Formula; Space group; Functional; Remark; Result; experimental value
CoZn4; P213; DFT-r2SCAN; -; "site magnetic moment (max.) 1.14 μ_B; μ_0M_s 0.00 T; absolute spin polarisation at the Fermi level 0.00 %; FM stabilisation energy against the most favourable competing order -19 meV per magnetic atom"; -
FeZn₂; Cmcm, No. 63; DFT-r2SCAN; -; "site magnetic moment (max.) 2.73 μ_B; μ_0M_s 0.76 T; absolute spin polarisation at the Fermi level 10 %; FM stabilisation energy against the most favourable competing order 13 meV per magnetic atom"; -
In₃CrO₆; R-3, No. 148; DFT-r2SCAN; the magnetic order is undecided; "site magnetic moment (max.) 2.45 μ_B; μ_0M_s 0.00 T; FM stabilisation energy against the most favourable competing order -2 meV per magnetic atom"; -
MgIrO4; P2/c; DFT-r2SCAN; -; "site magnetic moment (max.) 0.87 μ_B; μ_0M_s 0.00 T; FM stabilisation energy against the most favourable competing order -135 meV per magnetic atom"; -
MnIr₂; I4/mmm, No. 139; r²SCAN+rVV10; -; "site magnetic moment (max.) 3.34 μ_B; μ_0M_s 0.00 T; absolute spin polarisation at the Fermi level 0.00 %; FM stabilisation energy against the most favourable competing order -219 meV per magnetic atom"; -
Zr₅CrSb₂; I4/mcm, No. 140; DFT-r2SCAN; -; "site magnetic moment (max.) 2.83 μ_B; μ_0M_s 0.00 T; absolute spin polarisation at the Fermi level 0.00 %; FM stabilisation energy against the most favourable competing order -78 meV per magnetic atom"; -
columbite manganese niobate; -; r²SCAN+U; -; "site magnetic moment (max.) 4.21 μ_B; μ_0M_s 0.00 T; FM stabilisation energy against the most favourable competing order -1 meV per magnetic atom"; -
AgSnF6; P-1; HSEsol; -; "site magnetic moment (max.) 0.67 μ_B; μ_0M_s 0.00 T; FM stabilisation energy against the most favourable competing order -2 meV per magnetic atom"; -
double perovskite Ca₂FeMoO₆; -; r²SCAN+U; -; "site magnetic moment (max.) 3.45 μ_B; μ_0M_s 0.00 T; FM stabilisation energy against the most favourable competing order -8 meV per magnetic atom"; ordered moment = 4 μB (for Fe, neutron diffraction), saturation moment per atom = 0.37 μB (monoclinic double perovskite, ceramic, SQUID magnetometry)
Fe7Al12; P-1; DFT-r2SCAN; -; "site magnetic moment (max.) 2.40 μ_B; μ_0M_s 0.00 T; absolute spin polarisation at the Fermi level 0.00 %; FM stabilisation energy against the most favourable competing order -6 meV per magnetic atom"; -
BaGdFe4O7; P21; r²SCAN+U; -; "site magnetic moment (max.) 6.83 μ_B; μ_0M_s 0.38 T; FM stabilisation energy against the most favourable competing order -69 meV per magnetic atom"; -
Heusler Cu₂MnIn; -; DFT-r2SCAN; -; "site magnetic moment (max.) 3.98 μ_B; μ_0M_s 0.80 T; absolute spin polarisation at the Fermi level 23 %; FM stabilisation energy against the most favourable competing order 54 meV per magnetic atom"; saturation magnetisation = 0.77 T (low temperature, T to 0 K)
MnCu₅; C2/m, No. 12; DFT-r2SCAN; -; "site magnetic moment (max.) 3.83 μ_B; μ_0M_s 0.67 T; absolute spin polarisation at the Fermi level 23 %; FM stabilisation energy against the most favourable competing order 27 meV per magnetic atom"; -
Sr₂MnSbO₆; I4/m, No. 87; r²SCAN+U; -; "site magnetic moment (max.) 3.34 μ_B; μ_0M_s 0.37 T; FM stabilisation energy against the most favourable competing order 8 meV per magnetic atom"; -
Mn₃Ta₂O₈; I4₁/a, No. 88; r²SCAN+U; -; "site magnetic moment (max.) 4.30 μ_B; μ_0M_s 0.00 T; FM stabilisation energy against the most favourable competing order -20 meV per magnetic atom"; -
Mn₂Fe₃Ga₃; Pmmm, No. 47; DFT-r2SCAN; -; "site magnetic moment (max.) 3.15 μ_B; μ_0M_s 1.52 T; absolute spin polarisation at the Fermi level 21 %; FM stabilisation energy against the most favourable competing order 29 meV per magnetic atom"; -